According to LDA, ordered PbSe$_{0.5}$Te$_{0.5}$ (R$\bar{3}$m) has a calculated E$_{gap}$ of 0.37 eV. Measurements on PbSe0.5Te0.5 (alloy, Fm-3m) find a band gap of 0.3 eV (300 K, optical gap).

According to MACE-MPA-0 (machine-learned potential), SiGe (Cm) (+1.6% biaxial strain in the (010) plane) has an elastic strain energy of 5.460 meV per atom and a mean in-plane normal stress in the tension-positive convention of 2.452 GPa.

At the LDA level, PbMgCSe (R3m) shows a cell volume per atom of 22.5 Å³/atom.

According to PBEsol, IrPbPAs (P3m1) (biaxial ε$_∥$ = +1%, (0001) plane) has an average DOS within approximately ±0.2 eV of the Fermi level of 0.461 states/eV per atom, an average Fermi velocity of 6.027 10⁵ m/s, an elastic strain energy of 2.195 meV per atom and a mean in-plane normal stress in the tension-positive convention of 1.464 GPa.

According to PBE, PdCo$_3$ (C2/m) (ferromagnetic) (remark: doubtful: it includes the strain energy of another functional's geometry) has an E$_f$ of 0.09 eV atom⁻¹.

At the r²SCAN0 level, ordered Na$_{0.75}$Li$_{0.25}$S (P3m1) (biaxial ε$_∥$ = +1%, (0001) plane) shows a calculated E$_{gap}$ of 3.37 eV.

According to PBE, FeCoGa2 (Pmc21) has an E$_f$ of -0.10 eV atom⁻¹.

According to MACE-MPA-0+D3(BJ) (machine-learned potential), BaPbZrHfO6 (I-4) has a lowest zone-center optical phonon frequency (negative if imaginary) of -59.92 cm⁻¹.

According to PBEsol, Nb3Ga (Pm-3m) has a cell volume per atom of 16.7 Å³/atom. Experiment gives Nb3Ga (Pm-3n) a volume of 17.21 Å³/atom (diffraction).

At the r2SCAN level, In$_6$PAs$_2$Sb$_3$ (Cm) (biaxial ε$_∥$ = -0.5%, (100) plane) shows a cell length a of 5.894 Å, a lattice parameter b of 5.831 Å, a length of lattice vector c of 18.19 Å, a volumetric mass density of 6.559 g/cm^3, a mean nearest-neighbor separation of 2.773 Å and a minimum first-shell distance around In of 2.644 Å.

At the PBEsol level, Cu$_3$Co$_3$Mg$_2$C$_2$ (P$\bar{4}$m2) (under an applied pressure of 5 GPa) shows an average DOS within approximately ±0.2 eV of the Fermi level of 0.586 states/eV per atom.

According to PBE0, GaSc$_3$O$_6$ (R3) (at the lattice parameters of In$_3$GaO$_6$) has a calculated E$_g$ (direct) of 6.226 eV.